Relaxed structures from a DFT study of Pd on Si's site in ZrSiO4 (I41/amd)

They can include metastable forms and reference structures, such as a clean host or a free molecule. Learned potentials proposed many of the starting structures, and made any amorphous part.

A periodic cell (O64PdSi15Zr16, charge -2), relaxed in r2SCAN:
96
Lattice="6.6226 -6.6226 5.988 6.6226 6.6226 5.988 -6.6226 -6.6226 5.988" pbc="T T T"
O -1.236 -1.622 2.704
O 1.219 -1.618 2.656
Si 0.012 -1.644 3.735
Zr 3.176 1.663 3.753
O 3.311 -2.862 4.155
O 3.308 -0.433 4.175
O 0.014 -2.897 4.781
O 0.101 -0.5 4.878
Zr 0.01 -4.972 5.23
Si 3.325 -1.655 5.232
O -4.463 -5.063 5.584
O 4.53 -4.915 5.641
O -2.066 -4.976 5.679
O 2.103 -4.95 5.686
O 4.536 1.667 5.672
O 2.097 1.636 5.762
O 2.128 -1.696 6.328
O 4.549 -1.658 6.29
Zr 6.66 -1.627 6.631
Si -3.317 -4.973 6.727
Si 3.342 -4.98 6.744
Zr 0.02 -1.668 6.717
Zr 6.621 5.109 6.709
O 7.01 -3.586 6.805
Si 3.345 1.651 6.764
O 6.566 -6.19 6.962
O 0.002 -6.183 7.136
O 0 -3.755 7.139
O 6.619 0.462 7.164
O 6.618 2.91 7.168
O -3.341 -6.18 7.806
O 3.3 -6.216 7.78
O 3.409 -3.774 7.837
O -3.339 -3.725 7.756
O 3.375 0.417 7.82
O 3.347 2.872 7.832
Zr -3.331 -8.252 8.225
Zr 3.319 -8.275 8.226
Si -0.027 -4.97 8.225
Pd 6.119 -4.462 8.223
Zr 3.332 -1.67 8.224
Si 6.632 1.689 8.224
O -1.236 -8.198 8.604
O 1.218 -8.233 8.597
O -1.21 -1.685 8.619
O 1.244 -1.714 8.63
O 5.436 -1.75 8.613
O 7.877 -1.637 8.668
O -1.247 -4.953 9.282
O 1.201 -4.957 9.284
O 5.416 1.661 9.309
O 7.845 1.658 9.313
O 7.854 -4.909 9.487
O 5.248 -5.355 9.644
Si -0.007 -8.219 9.658
Si 0.011 -1.682 9.687
Si 6.642 -1.681 9.705
Zr 3.33 1.643 9.731
Zr 9.946 1.667 9.747
Zr 3.29 -4.999 9.818
O 3.229 -7.091 10.139
O 9.957 -2.861 10.136
O 3.357 -0.466 10.121
O 3.306 -9.518 10.171
O 3.32 -2.888 10.159
O 9.962 -0.423 10.172
O -0.028 -9.463 10.653
O 0.027 -0.434 10.688
O 0.012 -7.018 10.756
O -0.004 -2.874 10.778
O 6.577 -2.871 10.806
O 6.611 -0.443 10.764
Zr 0.045 -11.586 11.231
Si 3.322 -8.283 11.218
Zr 6.628 -5.008 11.205
Zr -0.038 -4.922 11.219
Si 3.316 -1.663 11.217
Si 9.943 -1.659 11.218
O 2.058 -4.973 11.68
O 4.503 -4.932 11.783
O 4.557 -8.265 12.266
O 2.13 -8.191 12.298
O 8.708 -1.678 12.266
O 11.146 -1.674 12.3
O 2.096 -1.645 12.276
O 4.523 -1.65 12.294
Zr 6.618 -1.663 12.69
Si 3.259 -4.954 12.778
O 6.632 -6.207 13.17
O 6.623 -3.73 13.161
O 3.272 -6.179 13.839
O 3.238 -3.725 13.832
Zr 3.313 -8.281 14.211
Si 6.626 -4.963 14.213
O 5.392 -4.961 15.264
O 7.869 -4.968 15.256

A periodic cell (O64PdSi15Zr16, charge -4), relaxed in r2SCAN with forces of up to 0.35 eV/Å left:
96
Lattice="6.6226 -6.6226 5.988 6.6226 6.6226 5.988 -6.6226 -6.6226 5.988" pbc="T T T"
O -1.201 -1.676 2.704
O 1.255 -1.595 2.714
Si 0.023 -1.636 3.764
Zr 3.233 1.637 3.79
O 3.473 -0.441 4.129
O 3.229 -2.85 4.208
O 0.118 -2.881 4.824
O -0.089 -0.469 4.875
Zr 0.083 -4.99 5.258
Si 3.303 -1.602 5.255
O 2.13 -5.209 5.621
O -4.464 -4.987 5.657
O -2.048 -4.996 5.695
O 4.491 -4.857 5.701
O 4.595 1.639 5.716
O 2.174 1.67 5.796
O 2.086 -1.176 6.216
O 4.54 -1.7 6.305
Zr 0.11 -1.681 6.749
Zr 6.667 -1.739 6.71
Zr 6.656 5.091 6.725
Si -3.282 -4.982 6.755
Si 3.412 1.628 6.822
Si 3.292 -4.769 6.851
O 6.618 -6.264 7.012
O 6.804 -3.639 7.008
O 2.454 -3.361 7.105
O 0.04 -6.202 7.202
O -0.113 -3.781 7.162
O 6.662 0.438 7.184
O 6.659 2.883 7.191
O -3.285 -6.207 7.811
O 3.2 -6.137 7.84
O -3.305 -3.765 7.831
O 3.448 0.412 7.89
O 3.396 2.878 7.859
Zr 3.353 -8.233 8.239
O 4.249 -4.026 8.199
Zr 3.363 -1.845 8.183
Si 6.666 1.658 8.245
Zr -3.294 -8.279 8.253
Si 0.01 -4.965 8.267
O -1.187 -8.262 8.648
O 1.264 -8.252 8.659
O -1.183 -1.722 8.659
O 7.908 -1.657 8.711
O 1.259 -1.648 8.652
O 5.449 -1.629 8.682
Pd 6.022 -4.716 8.787
O -1.199 -4.982 9.341
O 1.255 -4.917 9.32
O 7.9 1.643 9.301
O 5.47 1.67 9.351
O 7.89 -5.08 9.544
Si 0.034 -8.251 9.719
Si 0.041 -1.677 9.718
Si 6.662 -1.682 9.749
Zr 3.407 -5.018 9.824
Zr 3.344 1.609 9.764
Zr 9.975 1.642 9.825
O 3.345 -9.518 10.182
O 3.38 -7.093 10.184
O 3.265 -2.899 10.191
O 9.972 -2.891 10.189
O 3.343 -0.454 10.201
O 10.024 -0.474 10.151
O 0.027 -9.484 10.733
O 0.025 -0.439 10.731
O 0.052 -7.035 10.787
O 0.044 -2.882 10.801
O 6.636 -0.443 10.819
O 6.693 -2.84 10.895
Si 3.329 -1.672 11.245
Si 9.966 -1.664 11.245
Si 3.376 -8.314 11.255
Zr 0.031 -4.951 11.26
Zr 6.728 -4.994 11.28
Zr 0.014 -11.588 11.41
O 2.127 -4.988 11.722
O 4.571 -4.973 11.683
O 4.591 -8.329 12.323
O 2.159 -8.249 12.317
O 2.131 -1.675 12.335
O 4.56 -1.693 12.307
O 8.746 -1.665 12.31
O 11.166 -1.653 12.327
Zr 6.654 -1.666 12.738
Si 3.361 -4.978 12.775
O 6.594 -6.212 13.233
O 6.648 -3.742 13.231
O 3.381 -6.206 13.828
O 3.364 -3.749 13.834
Zr 3.36 -8.3 14.236
Si 6.645 -4.98 14.293
O 7.904 -4.982 15.303
O 5.42 -4.958 15.354

A periodic cell (O168PdSi41Zr42, charge -2), relaxed in r2SCAN:
252
Lattice="-13.2452 0 5.988 -6.6226 -13.2452 0 3.3113 3.3113 14.9701" pbc="T T T"
O -4.492 -8.168 0.29
Si -3.308 -4.965 0.747
O -6.233 -10.22 0.825
O -6.675 -12.821 0.983
O -9.96 -12.834 1.821
O -3.294 -6.18 1.823
O -3.315 -3.746 1.819
Pd -7.129 -11.092 2.245
Si -6.618 -4.957 2.241
Zr -3.301 -1.648 2.255
O -7.82 -8.36 2.634
O -5.379 -8.252 2.668
O -5.407 -1.667 2.665
O -1.236 -1.631 2.704
O -12.05 -11.59 3.328
O -7.839 -4.963 3.313
O -5.401 -4.962 3.315
O -5.399 -11.541 3.507
O -7.998 -11.989 3.667
Si -6.606 -8.301 3.722
Zr -9.93 -4.973 3.742
Zr -3.304 -4.975 3.731
Si -6.619 -1.66 3.745
Zr -9.95 -11.624 3.851
O -9.928 -9.497 4.183
O -9.905 -7.066 4.164
O -3.302 -7.05 4.175
O -9.93 -2.888 4.163
O -3.309 -2.903 4.183
O -3.424 -0.475 4.199
O -13.24 -9.495 4.817
O -6.657 -9.486 4.833
O -13.234 -7.053 4.812
O -6.638 -7.063 4.784
O -6.621 -2.881 4.814
O -6.623 -0.442 4.821
O 0.087 -0.508 4.891
Zr -13.263 -11.588 5.246
Zr -6.619 -11.632 5.224
Si -9.928 -8.278 5.248
Zr -6.622 -4.978 5.23
Si -9.93 -1.662 5.23
Zr -13.243 -4.945 5.26
Si -3.336 -1.688 5.258
O -17.712 -11.677 5.587
O -15.322 -11.587 5.683
O -11.192 -11.591 5.715
O -11.144 -4.976 5.66
O -8.712 -4.969 5.662
O -4.534 -4.975 5.663
O -2.087 -4.973 5.664
O -8.746 -11.543 5.808
O -15.311 -8.28 6.295
O -11.152 -8.269 6.316
O -8.724 -8.273 6.335
O -4.528 -8.281 6.311
O -11.143 -1.656 6.299
O -8.712 -1.655 6.303
O -4.544 -1.696 6.343
O -2.104 -1.653 6.317
Si -16.57 -11.597 6.736
Zr -13.241 -8.275 6.74
Zr -6.629 -8.3 6.726
Si -9.931 -4.962 6.737
Si -3.311 -4.972 6.728
Zr -6.635 -1.656 6.745
Zr -13.25 -1.521 6.713
Si -9.986 -11.575 6.806
O -6.631 -6.196 7.145
O -13.25 -10.366 7.17
O -6.623 -10.357 7.189
O -13.241 -6.188 7.166
O -6.636 -3.754 7.152
O -13.249 -3.745 7.155
O -6.636 0.433 7.172
O -0.01 0.416 7.194
O -16.59 -10.353 7.774
O -9.935 -6.179 7.812
O -3.309 -6.19 7.8
O -3.309 -3.753 7.803
O -9.931 -3.743 7.807
O -9.952 0.433 7.811
O -10.01 -10.355 7.874
O -3.37 0.437 7.859
Si -13.275 -11.587 8.245
Zr -16.563 -8.288 8.223
Zr -3.313 -8.284 8.236
Si -13.244 -4.952 8.226
Si -6.633 -4.977 8.217
Zr -9.954 -1.637 8.232
Zr -3.319 -1.65 8.242
Si -0.013 1.655 8.235
Zr -9.936 -8.268 8.25
O -14.464 -8.274 8.656
O -12.024 -8.267 8.667
O -7.847 -8.276 8.666
O -5.401 -8.276 8.659
O -7.853 -1.662 8.657
O -5.413 -1.662 8.667
O -1.226 -1.659 8.661
O -12.025 -1.647 8.655
O -14.484 -11.581 9.316
O -12.047 -11.591 9.318
O -14.46 -4.972 9.306
O -12.023 -4.971 9.305
O -7.846 -4.973 9.298
O -5.408 -4.974 9.279
O -1.234 1.66 9.313
O 1.213 1.654 9.306
Si -13.25 -8.274 9.731
Si -6.622 -8.279 9.73
Zr -9.939 -4.957 9.727
Zr -3.311 -4.959 9.702
Si -13.238 -1.652 9.731
Si -6.637 -1.656 9.731
Si -0.002 -1.653 9.725
Zr -16.699 -11.587 9.753
Zr -9.959 -11.581 9.758
O -3.315 -7.051 10.147
O -3.309 -2.86 10.139
O -16.545 -9.486 10.155
O -9.927 -9.486 10.181
O -9.928 -7.048 10.165
O -9.938 -2.883 10.163
O -9.938 -0.449 10.167
O -3.312 -0.429 10.168
O -13.241 -9.489 10.809
O -6.626 -9.499 10.801
O -13.247 -7.057 10.805
O -6.621 -7.054 10.795
O -13.248 -2.901 10.783
O -6.637 -2.878 10.8
O -6.629 -0.442 10.807
O -0.004 -0.434 10.798
Zr -13.279 -11.588 11.208
Si -16.551 -8.276 11.226
Si -9.924 -8.263 11.243
Si -3.314 -8.273 11.225
Zr -13.244 -4.965 11.22
Zr -6.627 -4.966 11.211
Si -9.931 -1.663 11.235
Si -3.309 -1.653 11.228
Zr -0.004 1.66 11.222
O -8.715 -4.963 11.649
O -4.538 -4.892 11.586
O -2.086 -4.912 11.599
O 2.09 1.619 11.622
O -15.322 -11.589 11.683
O -11.152 -4.969 11.656
O -4.54 1.663 11.659
O -2.098 1.661 11.662
O -17.772 -11.616 11.755
O -15.335 -8.278 12.306
O -11.147 -8.265 12.309
O -8.706 -8.265 12.316
O -4.547 -8.282 12.271
O -11.132 -1.686 12.329
O -8.706 -1.661 12.305
O -4.531 -1.653 12.295
O -2.086 -1.65 12.294
Zr -13.241 -8.281 12.724
Zr -6.603 -8.271 12.735
Si -9.93 -4.969 12.725
Si -3.318 -4.918 12.655
Zr -13.239 -1.659 12.724
Zr -6.62 -1.655 12.722
Zr 0.008 -1.651 12.717
Si -3.32 1.663 12.73
Si -9.904 1.646 12.759
O -6.623 -10.37 13.15
O -13.234 -6.192 13.148
O -6.625 -6.174 13.126
O -13.237 -3.752 13.143
O -6.624 -3.744 13.147
O -0.002 0.438 13.141
O -13.238 -10.366 13.152
O -6.618 0.43 13.151
O -3.352 -6.158 13.653
O -3.305 -3.71 13.744
O -16.525 -10.373 13.826
O -9.935 -10.362 13.8
O -9.929 -6.188 13.799
O -9.919 -3.757 13.805
O -9.891 0.425 13.833
O -3.317 0.441 13.796
Zr -9.922 -8.276 14.231
Zr -3.274 -8.289 14.236
Si -13.234 -4.97 14.213
Si -6.619 -4.969 14.213
Zr -9.928 -1.665 14.23
Zr -3.307 -1.642 14.223
Si -6.613 1.654 14.216
Si -0.004 1.654 14.221
O -14.462 -8.274 14.645
O -12.021 -8.276 14.646
O -5.418 -8.243 14.627
O -5.398 -1.655 14.642
O -1.215 -1.65 14.641
O -7.841 -8.262 14.677
O -12.02 -1.662 14.653
O -7.835 -1.671 14.65
O -14.457 -4.968 15.276
O -12.016 -4.966 15.289
O -7.833 -4.992 15.297
O -5.4 -4.971 15.278
O 1.206 1.642 15.293
O -7.828 1.653 15.291
O -5.394 1.652 15.29
O -1.232 1.65 15.283
Zr -3.276 -4.956 15.612
Si -13.242 -8.277 15.717
Si -6.602 -8.293 15.739
Zr -9.923 -4.973 15.721
Si -6.612 -1.667 15.718
Zr -9.929 1.647 15.719
Zr -3.305 1.66 15.726
O -16.555 -9.497 16.142
O -9.943 -9.496 16.147
O -9.939 -7.059 16.148
O -9.924 -2.889 16.15
O -3.309 -2.849 16.13
O -9.931 -0.456 16.145
O -3.311 -0.421 16.145
O -13.242 -9.503 16.779
O -13.241 -7.051 16.779
O -6.543 -7.079 16.827
O -13.241 -2.874 16.781
O -6.606 -2.889 16.788
O -6.613 -0.448 16.789
Si -9.944 -8.279 17.223
Zr -13.237 -4.965 17.205
Zr -6.609 -4.98 17.217
Si -9.927 -1.668 17.222
Zr -6.614 1.649 17.205
O -11.138 -4.97 17.636
O -8.7 -4.975 17.643
O -8.707 1.607 17.604
O -4.527 1.652 17.641
O -15.32 -8.272 18.253
O -11.169 -8.277 18.287
O -11.152 -1.662 18.285
O -8.702 -1.669 18.285
Zr -13.249 -8.287 18.71
Si -9.922 -4.964 18.716
Si -9.928 1.618 18.678
O -13.247 -6.176 19.129
O -13.205 -3.738 19.104
O -6.602 2.852 19.107
O -9.912 2.864 19.681
O -9.934 0.413 19.755
Si -13.214 -4.946 20.189
O -12.029 -1.66 20.627

A periodic cell (O168PdSi41Zr42), relaxed in r2SCAN:
252
Lattice="-13.2452 0 5.988 -6.6226 -13.2452 0 3.3113 3.3113 14.9701" pbc="T T T"
O -4.535 -8.261 0.304
Si -3.311 -4.964 0.749
O -6.68 -10.299 0.809
O -6.637 -12.765 0.913
O -9.894 -12.802 1.83
O -3.322 -6.188 1.817
O -3.305 -3.744 1.822
Si -6.621 -4.942 2.247
Pd -6.598 -11.424 2.259
Zr -3.302 -1.648 2.252
O -7.833 -8.326 2.648
O -5.417 -8.337 2.644
O -5.395 -1.644 2.675
O -1.21 -1.601 2.673
O -12.029 -11.584 3.319
O -7.84 -4.957 3.317
O -5.401 -4.954 3.314
O -7.842 -11.739 3.63
Si -6.624 -8.304 3.738
Zr -9.933 -4.968 3.744
Zr -3.309 -4.966 3.739
Si -6.617 -1.65 3.747
Zr -9.954 -11.596 3.779
O -9.933 -9.503 4.174
O -9.92 -7.065 4.164
O -3.329 -7.065 4.159
O -9.928 -2.876 4.169
O -3.299 -2.873 4.168
O -3.336 -0.438 4.183
O -13.249 -9.5 4.818
O -6.622 -9.507 4.834
O -13.245 -7.064 4.816
O -6.622 -7.064 4.789
O -6.621 -2.873 4.814
O -6.625 -0.432 4.82
O -0.002 -0.486 4.91
Zr -13.265 -11.588 5.249
Si -9.933 -8.28 5.243
Zr -13.244 -4.974 5.244
Zr -6.624 -4.968 5.232
Si -9.934 -1.654 5.238
Si -3.314 -1.66 5.249
Zr -6.622 -11.623 5.376
O -17.77 -11.581 5.611
O -15.345 -11.581 5.69
O -11.181 -11.584 5.679
O -8.744 -11.576 5.746
O -11.153 -4.97 5.665
O -8.715 -4.966 5.662
O -4.532 -4.962 5.655
O -2.092 -4.965 5.655
O -15.344 -8.296 6.314
O -11.156 -8.275 6.312
O -8.717 -8.28 6.319
O -4.531 -8.283 6.315
O -11.155 -1.659 6.31
O -4.537 -1.661 6.317
O -2.1 -1.658 6.328
O -8.718 -1.645 6.315
Si -16.594 -11.592 6.733
Zr -13.246 -8.278 6.737
Zr -6.625 -8.279 6.734
Si -9.934 -4.963 6.737
Si -3.312 -4.962 6.725
Zr -6.626 -1.657 6.739
Zr -13.243 -1.647 6.727
Si -9.98 -11.581 6.773
O -6.629 -6.188 7.146
O -13.248 -10.367 7.169
O -6.626 -10.359 7.217
O -13.249 -6.186 7.159
O -13.243 -3.741 7.169
O -6.633 -3.748 7.152
O -6.625 0.437 7.168
O -0.001 0.426 7.23
O -16.645 -10.384 7.826
O -9.977 -10.36 7.842
O -9.935 -6.181 7.809
O -3.31 -6.182 7.792
O -9.94 -3.74 7.807
O -3.313 -3.743 7.8
O -9.98 0.441 7.818
O -3.351 0.442 7.837
Si -13.246 -11.588 8.239
Zr -16.565 -8.283 8.229
Zr -9.936 -8.27 8.242
Zr -3.309 -8.274 8.222
Si -13.246 -4.967 8.233
Si -6.63 -4.969 8.221
Zr -9.939 -1.648 8.238
Zr -3.314 -1.646 8.239
Si 0.001 1.661 8.281
O -14.474 -8.287 8.659
O -12.032 -8.272 8.658
O -7.846 -8.269 8.658
O -5.404 -8.27 8.656
O -7.847 -1.651 8.658
O -5.409 -1.654 8.658
O -1.219 -1.661 8.667
O -12.034 -1.598 8.661
O -14.467 -11.587 9.305
O -12.032 -11.586 9.318
O -14.468 -4.977 9.3
O -12.026 -4.975 9.304
O -7.847 -4.965 9.297
O -5.408 -4.968 9.285
O -1.225 1.661 9.336
O 1.231 1.662 9.33
O -18.635 -11.766 9.634
Zr -9.938 -11.578 9.749
Si -13.252 -8.28 9.729
Si -6.624 -8.274 9.727
Zr -9.936 -4.963 9.73
Zr -3.31 -4.947 9.699
Si 0.003 -1.652 9.736
Si -13.244 -1.636 9.749
Si -6.627 -1.649 9.73
Zr -16.535 -11.6 9.774
O -3.31 -7.04 10.126
O -3.314 -2.853 10.14
O -16.558 -9.504 10.16
O -9.933 -9.487 10.168
O -9.935 -7.051 10.158
O -9.945 -2.874 10.157
O -9.903 -0.441 10.171
O -3.31 -0.42 10.161
O -13.245 -9.498 10.804
O -6.631 -9.493 10.801
O -13.251 -7.06 10.799
O -6.629 -7.051 10.796
O -13.244 -2.894 10.781
O -6.629 -2.869 10.799
O -6.623 -0.431 10.803
O 0.002 -0.432 10.808
Si -16.56 -8.28 11.226
Si -9.936 -8.266 11.235
Si -3.312 -8.267 11.181
Zr -13.243 -4.97 11.221
Zr -6.625 -4.96 11.211
Si -9.928 -1.662 11.239
Si -3.309 -1.642 11.224
Zr -6.608 1.658 11.232
Zr 0.005 1.66 11.241
O -8.715 -4.96 11.648
O -4.534 -4.9 11.603
O -2.085 -4.897 11.602
O 2.099 1.627 11.646
O -17.746 -11.582 11.744
O -15.308 -11.594 11.666
O -11.153 -4.966 11.653
O -4.525 1.669 11.661
O -2.087 1.668 11.665
O -4.542 -8.274 12.239
O -15.337 -8.275 12.294
O -11.155 -8.269 12.304
O -8.717 -8.266 12.309
O -11.143 -1.662 12.317
O -8.707 -1.664 12.309
O -4.528 -1.639 12.296
O -2.089 -1.641 12.296
Zr -13.243 -8.277 12.724
Zr -6.632 -8.272 12.719
Si -9.932 -4.965 12.723
Si -3.309 -4.9 12.664
Zr -13.244 -1.673 12.738
Zr -6.62 -1.653 12.725
Zr 0.004 -1.653 12.724
Si -3.304 1.675 12.732
Si -9.884 1.654 12.763
O -6.621 -10.37 13.147
O -13.237 -6.19 13.143
O -6.62 -6.177 13.132
O -13.238 -3.754 13.14
O -6.629 -3.74 13.141
O -13.233 -10.368 13.154
O -6.609 0.437 13.154
O 0.002 0.438 13.155
O -3.303 -6.144 13.669
O -16.503 -10.368 13.823
O -9.928 -10.354 13.805
O -9.93 -6.184 13.797
O -9.925 -3.75 13.8
O -3.31 -3.702 13.768
O -9.886 0.431 13.828
O -3.305 0.455 13.801
Zr -3.32 -8.27 14.088
Zr -9.933 -8.268 14.23
Si -13.237 -4.972 14.213
Si -6.625 -4.962 14.209
Zr -9.927 -1.662 14.233
Zr -3.308 -1.618 14.216
Si -6.607 1.657 14.226
Si 0.006 1.66 14.225
O -14.461 -8.273 14.641
O -12.023 -8.275 14.646
O -5.427 -8.279 14.583
O -5.395 -1.651 14.647
O -1.22 -1.646 14.646
O -7.848 -8.266 14.672
O -12.02 -1.663 14.656
O -7.833 -1.663 14.651
O -14.459 -4.964 15.276
O -12.019 -4.965 15.289
O -7.834 -4.983 15.295
O -5.401 -4.94 15.273
O -7.822 1.654 15.302
O -5.387 1.657 15.297
O -1.212 1.67 15.3
O 1.226 1.65 15.294
Zr -3.313 -4.895 15.648
Si -13.243 -8.276 15.716
Si -6.596 -8.28 15.712
Zr -9.93 -4.968 15.718
Si -6.613 -1.658 15.721
Zr -9.917 1.649 15.727
Zr -3.303 1.673 15.727
O -16.556 -9.497 16.122
O -9.925 -2.885 16.148
O -3.31 -2.847 16.142
O -9.929 -0.448 16.149
O -3.307 -0.413 16.146
O -9.94 -9.49 16.153
O -9.941 -7.053 16.151
O -13.236 -9.497 16.787
O -13.241 -7.054 16.784
O -6.544 -7.071 16.804
O -13.237 -2.871 16.795
O -6.61 -2.88 16.791
O -6.614 -0.44 16.795
Si -9.94 -8.271 17.223
Zr -13.239 -4.961 17.203
Zr -6.614 -4.972 17.213
Si -9.93 -1.665 17.22
Zr -6.611 1.656 17.214
O -11.146 -4.965 17.637
O -8.705 -4.977 17.644
O -8.705 1.626 17.627
O -4.523 1.662 17.643
O -15.329 -8.276 18.228
O -11.158 -8.273 18.298
O -11.149 -1.662 18.292
O -8.709 -1.667 18.291
Zr -13.246 -8.275 18.707
Si -9.93 -4.971 18.712
Si -9.925 1.621 18.698
O -13.246 -6.178 19.12
O -13.236 -3.741 19.134
O -6.621 2.874 19.132
O -9.927 2.857 19.732
O -9.926 0.418 19.787
Si -13.242 -4.965 20.199
O -12.025 -1.657 20.637
